DFT results

Experimentally, SnSSe (alloy, P-3m1) has a band gap of 1.59 eV (nanostructure, diffuse reflectance). With HISS, we obtain for rhombohedral SnSSe (R3m) (lattice fixed to that of WSSe) a theoretical E_gap of 0.00 eV. Calculations on ZnCd4S4Se (P1) with DFT-r2SCAN yield a volume of 24.8 Å³ per atom. Calculations on Nb3Mo13 (Amm2) with DFT-HSE06 yield a volume of 15.8 Å³ per atom. In experiments on ZnTiO3 (R-3), the band gap is 3.1 eV. With evGW@r2SCAN, we obtain for orthorhombic ZnTiO3 (Pnma) a theoretical E_gap of 4.54 eV. Calculations on Cd3MnS3Se (Amm2) with PBEsol+SOC yield a max. atomic spin moment m_s of 4.254 μ_B and a maximum absolute local orbital moment of 0.003 μ_B. With WC, we obtain for L12 PtNi3 (+2.4% shear deformation between [110] and [001]) a theoretical E_gap of 0.00 eV. With DFT-HSE06, we obtain for hexagonal YRu (P6_3/mmc) an elastic tensor component C13 of 69.77 GPa, an elastic tensor component C33 of 290.3 GPa, an elastic tensor component C44 of 29.67 GPa, a VRH Poisson's ratio of 0.328, an isotropic aggregate V_P of 4.868 km s⁻¹ and a polycrystalline shear wave velocity of 2.462 km s⁻¹. With DFT-HSE06, we obtain for a sheet of Sn2S3Se a theoretical E_gap of 1.88 eV. With vdW-DF2, we obtain for orthorhombic Hf3Pd4Si4 (Immm) (lattice fixed to that of Hf3Ni4Si4) a theoretical E_gap of 0.00 eV. In the lab, unstrained C2N4O4S3 (C2/c) shows a volume of 15.61 Å³/atom (293 K, diffraction). With r2SCAN+D3(BJ), we obtain for monoclinic C2N4O4S3 (C2/c) ((001) plane strained biaxially by -2%) a volume of 14.5 Å³ per atom. With DFT (LDA), we obtain for Pb2AlNbO6 (Fm-3m) a reciprocal of the direction-averaged inverse hole effective mass of 0.419 m₀. With DFT-PBEsol, we obtain for monoclinic Ir3AgCu4 (Cm) ((001) plane strained biaxially by +1%) a theoretical E_gap of 0.00 eV.